First-principles data

Crystal  Space group  System  Theory  Remark  Result  expt.
CeRu4Sb12  Im-3  -  r2SCAN0  -  calculated E_gap 0.00 eV  optical gap 0.05 eV (charge hybridization gap, metallic conduction, low temperature, optical conductivity)
YGG (Y₃Ga₅O₁₂)  -  -  PET-MAD, Reuss's bound at 300 K, on a structure that the potential relaxed and DFT didn't  -  bulk modulus B0 163 GPa  bulk modulus 175 GPa (garnet, single crystal, from measured elastic constants, Brillouin scattering)
CsCu2I3  Cmcm  -  hybrid DFT (HSE06)  -  lattice constant a 11.169 Å; length of lattice vector b 14.114 Å; c lattice constant 5.797 Å  a = 10.548, b = 13.172, c = 6.097 Å (diffraction, on the paper's own axes)
fluorite-type SrCl2  Fm-3m  -  optB88-vdW  -  V/N 28.2 A^3/atom  volume 28.30 Å³/atom (diffraction)
zincblende CuCl  No. 216  -  PBE+D3  of the electrons alone, at long wavelengths  n 2.28; refractive index anisotropy (Δn) 0.000  refractive index 1.93 (visible light)
hexagonal iridium silicide (IrSi₃)  No. 186  -  r2SCAN+rVV10  -  V/N 15.3 A^3/atom  volume 13.57 Å³/atom (diffraction)
tetragonal As2 Cu1 O4  No. 135  -  LAK, Reuss's bound, as under hydrostatic pressure  -  bulk modulus B0 34 GPa  -
spinel Sn3N4  Fd-3m  -  revPBE+D3  -  C33 254 GPa; C44 128 GPa; C66 128 GPa  -
calcite-type NiCO₃  -  -  BLYP  -  V/N 9.6 A^3/atom  volume 9.05 Å³/atom (diffraction)
monoclinic potassium silver indium selenide (K₂AgIn₃Se₆)  No. 15  -  hybrid DFT (HSE06)  -  calculated E_gap 2.06 eV  -
sphalerite-type CdSe  -  -  vdW-DF-cx  -  C33 60.8 GPa; C44 20.3 GPa; C66 20.3 GPa  -
orthorhombic CaH₂  -  -  HSE06+D3  -  heat of formation -0.70 eV atom⁻¹  formation enthalpy -189 kJ/mol (298.15 K)
wurtzite InN  P63mc  -  r2SCANh  -  V/N 15.4 A^3/atom  volume 15.39 Å³/atom (diffraction)
delta-NaAsSe₂  -  -  r2SCAN-L  -  calculated E_gap 1.21 eV  NaAsSe2 (gamma, monoclinic Pc): band gap 1.87 eV (powder, 300 K, diffuse reflectance)
orthorhombic cesium samarium cadmium selenide (CsSmCdSe₃)  No. 63  based on the r²SCAN-rVV10 crystal structure  r2SCAN0  4f levels left out  calculated E_gap 3.98 eV  band gap 2.45 eV (single crystal, (001) face)
type-I clathrate Ba₄Au₃Ge₂₀  -  -  r2SCAN, corrected for spin-orbit coupling  -  heat of formation -0.37 eV atom⁻¹  -